{"compound": "Ti6Zn2C", "space_group": "P-62m", "method": "HSE12s", "computed energy band gap [eV]": 0.00}
{"compound": "Cd2BaSb2", "space_group": "Fmmm, orthorhombic", "method": "GGA-PBEsol", "V/N [Å3/atom]": 29.6}
{"compound": "Ga2PdCaGe", "space_group": "I4mm, tetragonal", "method": "optB88-vdW", "ΔHf [eV per atom]": -0.58}
{"compound": "Zr2NbC", "space_group": "Cmcm, orthorhombic", "system": "+3% biaxial strain in the (010) plane", "method": "optB88-vdW", "electronic density of states near the Fermi level (within about 0.2 eV) [states/eV per atom]": 0.981}
{"compound": "HfZr2TiN4", "space_group": "Pmmm", "method": "SevenNet-0 (machine-learned potential)", "modulus of rigidity (Hill average) [GPa]": 100.4, "modulus of elasticity (Hill average) [GPa]": 267.9, "νH": 0.334, "longitudinal acoustic velocity (polycrystalline average) [km/s]": 6.957, "transverse elastic wave velocity in the polycrystal [km/s]": 3.471, "Debye temperature derived from elastic moduli [K]": 512.5}
{"compound": "Ag3LiY2Ba2", "space_group": "I4mm, tetragonal", "method": "SCAN+rVV10", "remark": "doubtful: the cell isn't fully relaxed", "electronic density of states near the Fermi level (within about 0.4 eV) [states/eV per atom]": 0.809}
{"compound": "Na4Zn", "space_group": "I4/mmm", "method": "HSE", "modulus of rigidity (Hill average) [GPa]": 3.85, "modulus of elasticity (Hill average) [GPa]": 10.16, "elastic tensor component C11 [GPa]": 15.23, "elastic tensor component C12 [GPa]": 3.95, "elastic tensor component C13 [GPa]": 8.68, "elastic tensor component C33 [GPa]": 11.79}
{"compound": "In4PAsSb2", "space_group": "R3m, rhombohedral", "method": "GAM", "V/N [Å3/atom]": 33.4}
{"compound": "fcc Ir", "space_group": "Fm-3m", "system": "+1.6% biaxial strain in the (111) plane", "method": "optB86b-vdW", "V/N [Å3/atom]": 14.7, "lab value": "unstrained Ir (Fm-3m): volume = 14.15 Å³/atom (diffraction)"}
{"compound": "Mg5SSeTe3", "space_group": "R3m, rhombohedral", "system": "+1.6% uniaxial strain along [0001], other dimensions held", "method": "r²SCAN", "computed energy band gap [eV]": 2.20}
{"compound": "Ag2GeS2Te", "space_group": "Cmc2_1, orthorhombic", "system": "+1.5% shear strain between [010] and [001]", "method": "HSE", "average nearest-neighbor distance [Å]": 2.386, "minimum first-shell coordination distance d_min of S [Å]": 2.195, "longest S–X distance (X = first-shell neighbor) [Å]": 2.581}
{"compound": "NbScO4", "space_group": "C2/m, monoclinic", "system": "+0.8% biaxial strain in the (001) plane", "method": "GGA-PBEsol", "lowest zone-center optical phonon frequency (negative if imaginary) [cm-1]": 67.65}
{"compound": "PbGe3Si", "space_group": "Imm2, orthorhombic", "system": "on the lattice of SnGe3Si", "method": "HSE", "computed energy band gap [eV]": 0.00}
{"compound": "alpha-SnSe", "space_group": "Pnma, orthorhombic", "method": "r²SCAN+rVV10", "V/N [Å3/atom]": 27.3, "lab value": "SnSe (Fm-3m): volume = 27.27 Å³/atom (diffraction)"}
{"compound": "Ti3Sn", "space_group": "Pm-3m", "system": "+1% uniaxial strain along [111]", "method": "vdW-DF-cx", "remark": "without LO-TO splitting", "ω_max(Γ) [cm-1]": 249}
{"compound": "gupeiite (Fe3Si)", "system": "-3.6% uniaxial strain along [110]", "method": "r²SCAN+SOC", "computed energy band gap [eV]": 0.00, "lab value": "unstrained Fe3Si (Fm-3m): band gap = 0 eV (metallic, no gap)"}
{"compound": "Pt3SnTiSe10", "space_group": "P3m1, trigonal", "system": "at 1.5 GPa", "method": "rVV10", "remark": "without LO-TO splitting", "ω_max(Γ) [cm-1]": 255}
{"compound": "delafossite CuAlO2", "space_group": "R-3m", "system": "-1% biaxial strain in the (11-20) plane", "method": "rigid-ion Morse (force field)", "V/N [Å3/atom]": 9.7, "lab value": "unstrained CuAlO2 (R-3m): volume = 10.04 Å³/atom (diffraction)"}
{"compound": "ZnHgCd2Te4", "space_group": "R3m, rhombohedral", "method": "r²SCAN", "remark": "doubtful", "orientation-averaged phonon thermal conductivity at 300 K [W/(m K)]": 1.717, "lattice thermal conductivity in the c direction at 300 K [W/(m K)]": 1.147, "mean κ_lat of the monoisotopic crystal at T = 300 K [W/(m K)]": 1.734}
{"compound": "TiAgSn", "space_group": "F-43m", "method": "GGA-PBEsol", "remark": "not the ground state", "electronic density of states near the Fermi level (within about 0.2 eV) [states/eV per atom]": 1.361, "mean Fermi velocity ⟨vF⟩ [10⁵ m/s]": 1.785, "spin polarization near EF [%]": 58.52, "modulus of rigidity (Hill average) [GPa]": 27.55, "modulus of elasticity (Hill average) [GPa]": 75.68, "elastic tensor component C11 [GPa]": 118.8}
{"compound": "HgZn6S6Se", "space_group": "R3m, rhombohedral", "method": "GGA-PBEsol", "ΔHf [eV per atom]": -0.70}
{"compound": "Sn2TeSe6", "space_group": "C2/m, monoclinic", "method": "HSE", "computed energy band gap [eV]": 0.59}
{"compound": "Mg2SeTe", "space_group": "R-3m", "system": "-0.5% uniaxial strain along [1-100]", "method": "r²SCAN", "V/N [Å3/atom]": 23.2}
{"compound": "Sn2RbCsO3", "space_group": "R-3m, rhombohedral", "system": "at 1.5 GPa", "method": "r²SCAN-L", "V/N [Å3/atom]": 23.6}